Calculated properties

Within HSE, a two-dimensional crystal of AlBN2 is found to have a theoretical bandgap energy of 4.53 eV.

Within GGA-PBE, the (110) surface of tetragonal SiS2 (I-42d) (10.0 Å film) is found to have a theoretical bandgap energy of 2.45 eV.

Within GGA-PBEsol, rock-salt InSb (Fm-3m) is found to have a theoretical bandgap energy of 0.00 eV. Experimentally, InSb (ZnS type, F-43m) has a band gap of 0.17 eV (298 K).

The (0001) facet of rhombohedral intermetallic TaMo4 (R-3m) (13.7 Å film) was studied in GGA-PBEsol, where its theoretical bandgap energy equals 0.00 eV.

Within PBE0@PBE, monoclinic hafnium oxide (C2/m) is found to have a theoretical bandgap energy of 7.53 eV. Experimentally, HfO2 (monoclinic, P21/c) has a band gap of 5.8 eV.

Within GGA-PBEsol, tetragonal intermetallic CuNiAl2 (P4/mmm) is found to have a theoretical bandgap energy of 0.00 eV.

triclinic SiGe3N4O2 (P1) was studied in GGA-PBE, where its theoretical bandgap energy equals 3.09 eV.

Within HSE06@PBE, the (100) facet of monoclinic Na4ZrCO6 (C2) (14.0 Å film) is found to have a theoretical bandgap energy of 4.39 eV.

Within optB88-vdW, PtPdGe2 (Pmc21) is found to have a theoretical bandgap energy of 0.00 eV.

The (110) facet of zinc blende SiGe (7.9 Å film, hydrogen-capped) was studied in GGA-PBEsol, where its theoretical bandgap energy equals 1.14 eV. Experiment gives Si0.5Ge0.5 (alloy, amorphous) an optical gap of 1.45 eV (film, hydrogenated a-Si,Ge:H, about 50 at.% Ge, glow discharge, Tauc plot).

The (10-10) surface of δ′-NbN (P63/mmc) (5.2 Å film) was studied in GGA-PBE, where its theoretical bandgap energy equals 0.00 eV. Experimentally, bulk NbN (Fm-3m) has a band gap of 0 eV (a metal, no gap).

Within LDA, a two-dimensional crystal of Mo2TeS3 is found to have a theoretical bandgap energy of 1.46 eV.

zinc-blende InP (F-43m) was studied in HSE06@PBE, where its theoretical bandgap energy equals 1.36 eV. Experiment gives it a band gap of 1.35 eV (cubic (-43m)).

Within GLLB-SC, the (11-20) surface of GaAlAsSb (P3m1) (4.2 Å film) is found to have a theoretical bandgap energy of 2.92 eV.

The (100) facet of tetragonal SnSiO4 (I-4) (5.3 Å film) was studied in HSEsol, where its theoretical bandgap energy equals 4.26 eV.

Within GGA-PBE, the (001) facet of tetragonal tungsten digermanide (I4/mmm) (12.3 Å film) is found to have a theoretical bandgap energy of 0.00 eV.